Computed values

According to GGA-PBEsol, strontium indium oxide (SrIn₂O₄) in Pnma (uniaxial strain ε = -1.2% along [001]) has a cell volume per atom of 13.1 Å³/atom. As measured, unstrained SrIn2O4 (Pnma) has a volume of 13.10 Å³/atom (diffraction). According to PET-MAD-S 1.6 (machine-learned potential), PdSiF₆ in R3̄m has a cell volume per atom of 22.7 Å³/atom.